Computed values

Calculations on Ga3P2As (P-3m1) (on the lattice of In3P2As) with DFT (PBEsol) yield a density of states N(E) averaged over approximately EF ± 0.2 eV of 0.536 states/eV per atom.
Calculations on Al2AsSb (P3m1) with DFT (PBEsol) (remark: doubtful: the gap is so narrow that the bands may be inverted) yield a directionally averaged hole effective mass (harmonic mean) of 0.191 m_e.
With DFT (PBEsol), we obtain for RuCo2NiSi8 (C2/m) (at 12 GPa) a density of states N(E) averaged over approximately EF ± 0.4 eV of 0.322 states/eV per atom.
With DFT (PBE), we obtain for LaFe2P2 (I4/mmm) (+0.8% biaxial strain in the (001) plane) an out-of-plane strain ε⊥ for the (001) orientation of -1.125 %.
When unstrained HfO2 (monoclinic, P21/c) is measured, the band gap is 5.7 eV. With GW (G0W0 from PBE), we obtain for tetragonal hafnia (+1% uniaxial strain along [001]) a theoretical band gap of 6.1 eV.
Calculations on antifluorite dipotassium oxide with LDA (VWN) yield a theoretical band gap of 1.7 eV.
Calculations on GeSi3 (R3) with HSE06@PBE yield a theoretical band gap of 0.9 eV.
With PET-MAD-S 1.6 (machine-learned potential), we obtain for Al3As2Sb (P3m1) (-1.5% uniaxial strain along [0001]) an E_strain of 2.047 meV per atom and a σ_uniaxial (tensile > 0) of -1.726 GPa.
With MACE-MPA-0+D3(BJ) (machine-learned potential), we obtain for AlB7P8 (P-6m2) (remark: doubtful: it relaxed to a cell whose proportions differ from the given one's by over 8%) a volume per atom of 17 Å3/atom.
With HSE06@PBE, we obtain for a sheet of SnSSe (remark: doubtful) an ionization potential (IP) of 6.3 eV.
With DFT (PBE), we obtain for SrPbSn2O6 (Amm2) (+3% uniaxial strain along [010], other dimensions held) (remark: doubtful) a directionally averaged hole effective mass (harmonic mean) of 1.880 m_e and an E_strain of 7.399 meV per atom.
Calculations on AgBiO2 (C2/c) with MACE-MPA-0 (machine-learned potential) yield a volume per atom of 17 Å3/atom.
With DFT-LDA, we obtain for Bi2TeSe (P3m1) (+1.5% biaxial strain in the (0001) plane) (remark: doubtful: the gap is so narrow that the bands may be crossed or inverted) a theoretical lowest direct bandgap of 0.103 eV.
Measurements on SrRuO3 (orthorhombic perovskite, Pnma) find a saturation moment per atom of 0.28 μB. With HSE03, we obtain for SRO (SrRuO3) (Imma) a magnetization M of 0.4 Bohr magnetons per atom.
Calculations on a sheet of PdTe2 (+2% biaxial strain in its plane) with optB88-vdW yield a directionally averaged hole effective mass (harmonic mean) of 1.316 m_e, an E_strain of 5.274 meV per atom and a mean in-plane stress (σxx + σyy)/2 (negative in compression) of 0.632 N/m.
Calculations on W2TaN3 (P-6m2) with SevenNet-l3i5 (machine-learned potential) yield a B0 of 360 GPa.
Calculations on Zr2TiGeO8 (Cm) (at 20 GPa) with LAK (remark: doubtful) yield an electron band mass of 1.83 m_e.
With r²SCAN+rVV10, we obtain for Al4HfZrC5 (R3m) (-1% biaxial strain in the (0001) plane) a density of states N(E) averaged over approximately EF ± 0.4 eV of 0.147 states/eV per atom.
When unstrained InN (P63mc) is measured, the volume is 15.39 Å³/atom (diffraction). Calculations on InN (F-43m) (+1% uniaxial strain along [111]) with DFT-LDA yield a volume per atom of 15 Å3/atom.
Calculations on LaScAl2O6 (P4/mmm) with DFT (PBE) yield a ρ of 5.340 g cm⁻³, a ⟨dNN⟩ of 2.015 Å, an a-axis lattice constant of 5.284 Å, a unit-cell edge length c of 3.718 Å and a mean Sc-site bond distance (CN = 12) of 2.613 Å.
In experiments on GaN (cubic), the band gap is 3.28 eV (direct, extrapolated to 0 K). Calculations on GaN (P-6m2) with HSE06@PBE yield a theoretical band gap of 2.4 eV.
With DFT (PBEsol), we obtain for PbZnSSe (Pmm2) a theoretical band gap of 0.3 eV.
With PET-OMAD-S (machine-learned potential), we obtain for Pt3Cd3Zn2 (Pmm2) a B0 of 150 GPa.
Experiment gives GaP (P63mc) a band gap of 2.19 eV (nanostructure, film, 10 K, photoluminescence excitation). Calculations on wurtzite gallium phosphide (P63mc) with GW (G0W0 from PBE) yield a theoretical lowest direct bandgap of 2.017 eV.